Calculated properties

crystal; space group; system; functional; remark; result; lab value
cubic MgNi2Ga; Fm-3m; at the lattice parameters of MgPd2Ga; r2SCAN; -; "average nearest-neighbor distance ⟨dNN⟩ 2.684 angstrom; mean bond length between the Ni site and its 8 nearest neighbours 2.684 angstrom"; -
tetragonal Al3PBi2; P4/mmm; -; MS-PBEl; -; heat of formation 0.17 eV atom⁻¹; -
TiPtAl2; P4/mmm; on the lattice of TiNiAl2; LDA; -; "near-Fermi-level density of states (DOS, window half-width ≈ 0.2 eV) 0.323 states/eV per atom; average Fermi velocity 4.245 10⁵ m/s"; -
CdZrO3; R-3c; -; r2SCAN; -; effective mass of electrons 0.40 m₀; -
tetragonal HfSnO4; P-4m2; -; PBEsol; -; effective mass of electrons 0.29 m₀; -
cubic InS; F-43m; external pressure of 1.5 GPa; PBEsol; -; volume 28.6 A^3/atom; InS (Pnnm) at ambient pressure: volume = 23.29 Å³/atom (diffraction)
tetragonal Hf4CrN4; I4/m; at the lattice parameters of Hf4TiN4; BEEF-vdW; -; "near-Fermi-level density of states (DOS, window half-width ≈ 0.2 eV) 0.297 states/eV per atom; spin polarisation near the Fermi level -41.48 %; max. atomic spin moment ms 0.589 μ_B"; -
trigonal CdZn3S3Se; P3m1; -; PBEsol; -; effective mass of electrons 0.13 m₀; -
monoclinic Cd2Ru3O8; C2/m; -; LDA; doubtful: it includes the strain energy of another functional's geometry; heat of formation -1.29 eV atom⁻¹; -
rhombohedral CdGa4P4Se; R3m; at the lattice parameters of CdIn4P4Se; HSE06; -; calculated smallest direct gap 0.733 eV; -
Hf7Rh6; R-3m; -; r2SCAN; -; volume 17.6 A^3/atom; -
tetragonal CuNiPt6; I4/mmm; -; MACE-MPA-0 (machine-learned potential); -; "second-order elastic constant C44 86.00 GPa; ν_VRH 0.362; longitudinal sound velocity vl (polycrystalline) 4.216 km/s; S-wave velocity of the polycrystalline material 1.960 km/s; elastic Debye temperature θD 268.5 K"; -
low cristobalite (SiO2); -; shear strain of +3% between the [001] and [110] directions; DD-RSH-CAM; -; calculated energy band gap 10.80 eV; unstrained SiO2 (α-quartz, P3121): band gap = 8.9 eV
orthorhombic SiCl2F3I; Cmce; external pressure of 1 GPa; rVV10; without LO-TO splitting; top zone-centre optical mode 962 1/cm; -
LaRhH6; R-3m; -; vdW-DF3-opt1; -; heat of formation -0.53 eV atom⁻¹; -
tetragonal RhSn2; I4/mcm; biaxial ε∥ = -1%, (001) plane; MACE-MPA-0 (machine-learned potential); -; volume 19.9 A^3/atom; unstrained RhSn2 (I4/mcm): volume = 19.25 Å³/atom (diffraction)